1. Pb2LaBiO6 in C2/m: r2SCAN mean distance from the Pb site to its 5 nearest neighbours 2.601 Å
2. BaZnSi in P63/mmc, +1.2% biaxial strain in the (10-10) plane: r2SCAN volume 27.4 Å³ per atom [measured: unstrained BaZnSi (P63/mmc): volume = 26.90 Å³/atom (diffraction)]
3. Cs3RbO2 in P-4m2: SCAN+rVV10 volume 29.1 Å³ per atom
4. TaTi3Si4C8 in R3m: TM density of states within about 0.4 eV of the Fermi level 0.173 states/eV per atom
5. La6In2GaGe in F222: HSE12 density of states within about 0.2 eV of the Fermi level 0.489 states/eV per atom
6. cadmium niobate in C2/m: MACE-MPA-0 (machine-learned potential) volume 16.3 Å³ per atom [measured: Cd2Nb2O7 (Fd-3m): volume = 12.67 Å³/atom (diffraction)]
7. ZrAgGa in P-62m: PBEsol elastic constant C33 164.2 GPa, elastic constant C44 68.17 GPa, Poisson's ratio (Hill average) 0.328, longitudinal speed of sound in a polycrystal 4.804 km/s, transverse speed of sound in a polycrystal 2.429 km/s, elastic Debye temperature 308.9 K
8. BaLaNO in Pca2_1: r2SCAN calculated band gap 1.42 eV
9. ZnInPSe in R3m: N12 elastic Debye temperature 288.6 K
10. Pb3CdSnTe5 in R3m: SG4 calculated band gap 0.38 eV
11. Sc4Co2PdZn in R-3m, nonmagnetic calculation: vdW-DF2 (remark: doubtful: it includes the strain energy of another functional's geometry) energy relative to the ferromagnetic start -0.17 meV per Co atom
12. TiNbMo5 in Fmm2: HSE06 density of states within about 0.2 eV of the Fermi level 0.615 states/eV per atom
13. Pb7SSe5Te in R3m: SCAN+rVV10 (remark: doubtful: it includes the strain energy of another functional's geometry) formation energy -0.54 eV per atom
14. NdVO3 in Pm-3m: PBEsol formation energy -2.99 eV per atom
15. Cu3Au-type MnPt3, magnetic configuration: parallel: r2SCAN+SOC largest spin moment on one atom 3.979 μB, largest orbital moment on one atom, in size 0.019 μB [measured: MnPt3 (Cu3Au type, Pm-3m): ordered moment = 3.64 μB (for Mn)]
16. WCr2PtC in P4/mmm: r2SCAN+rVV10 volume 12.6 Å³ per atom